DFT results

Crystal	Symmetry	Case	measured	Functional	Remark	Work function [eV]
(110) cubic tantalum carbide surface	-	15.7 Å film	TaC (Fm-3m): work function 3.7 eV (in vacuum, approximate)	DFT-PBEsol	-	4.2
(10-10) TiPdGe surface	P-62m	15.1 Å film	-	vdW-DF-cx	-	4.3
(110) rock-salt tin selenide surface	Fm-3m	10.6 Å film	SnSe (Pnma): work function 3.9 eV	DFT-PBEsol	-	4.1
hafnium carbide (HfC)	-	(001)-oriented film, about 12 Å thick	-	DFT (LDA)	-	4.5
TaGe2	-	(0001) film, about 9 Å thick, with W for the outermost Ta	-	BLYP	-	4.2
(100) Co2ZrSi2 surface	I4/mmm	7.4 Å film	-	DFT-PBE	-	4.5
(100) D022-TiGa3 surface	-	7.6 Å film	-	PBE+rVV10L	-	4.4
beta-MoSi2	P6222	(0001) surface, 6.6 Å film	MoSi2 (I4/mmm): work function 4.73 eV	DFT (r2SCAN)	-	4.2
(0001) Zr2Ta3 surface	R-3m	4.9 Å film	-	DFT-PBE	-	3.1
TiPtSe3Te	Cm	2D sheet, 4 layers	-	DFT (r2SCAN)	doubtful	4.6
(111) Cu3Au-type ScPt3 surface	-	6.9 Å film	-	AM05	-	4.7
corundum-type V2O3	R-3c	(0001) surface, 4.8 Å film	V2O3 (R-3c): work function 4.9 eV (average for clean surface)	AM05	-	2.7
(100) MnP-type nickel germanide surface	-	10.8 Å film	-	DFT-PBE	-	4.6
chromium(III) oxychloride (CrOCl)	-	Se_Cl center in a sheet, 25% Se	-	DFT-PBE	doubtful	5.3
(100) TiVO4 surface	I-4m2	7.5 Å film	-	DFT-PBEsol	-	4.7
Fe4Se3S	-	2D sheet	-	WC	doubtful	4.4
TiGeSi	Fdd2	(100) surface, 4.9 Å film	-	DFT-PBE	-	4.6
(100) Cu4Al3 surface	C2/m	12.7 Å film	-	DFT-PBEsol	-	4.5
SiC	Cm	(010) surface, 7.2 Å film	SiC (hexagonal, P63mc): work function 4.4 eV (300 K)	RPBE	-	4.6
Ge3SSeTe	P3m1	2D sheet, 3 layers	-	DFT (LDA)	doubtful	5.9
ferrite (iron)	-	(001) surface, 7.1 Å film	work function 4.67 eV ((001) face)	DFT (LDA)	-	4.3
(100) Si3C2Ge surface	I-4m2	6.6 Å film	-	DFT-PBE	-	4.4
(11-20) YGa2 surface	P6/mmm	8.5 Å film	-	DFT-PBE	-	4.3
(010) IrMoO5 surface	Amm2	7.9 Å film	-	DFT-PBE	-	5.2
(010) PdNiSi2 surface	Pmc2_1	11.7 Å film	-	DFT-PBEsol	-	4.4
InGaTe2	R-3m	(11-20) surface, 8.5 Å film	-	vdW-DF-cx	-	4.6
(110) L10 NiFe surface	P4/mmm	7.1 Å film	-	DFT-PBE	-	4.6
(10-10) Fe2Ni surface	P-3m1	3.5 Å film	-	DFT-PBE	-	4.1
(0001) 4H-gold surface	P6_3/mmc	16.8 Å film	Au (Fm-3m): work function 5.2 eV (approximate value)	SCAN	-	5.3
CoAg	P-6m2	(11-20) surface, 5.3 Å film	-	optB88-vdW	-	4.3
titanium nitride (TiN)	-	(110) surface, 10.5 Å film	TiN (Fm-3m): work function 4.7 eV	DFT-PBEsol	-	3.0
gray antimony (Sb)	-	(11-20) surface, 8.8 Å film	Sb (rhombohedral, R-3m): work function 4.55 eV	DFT-PBE	-	4.3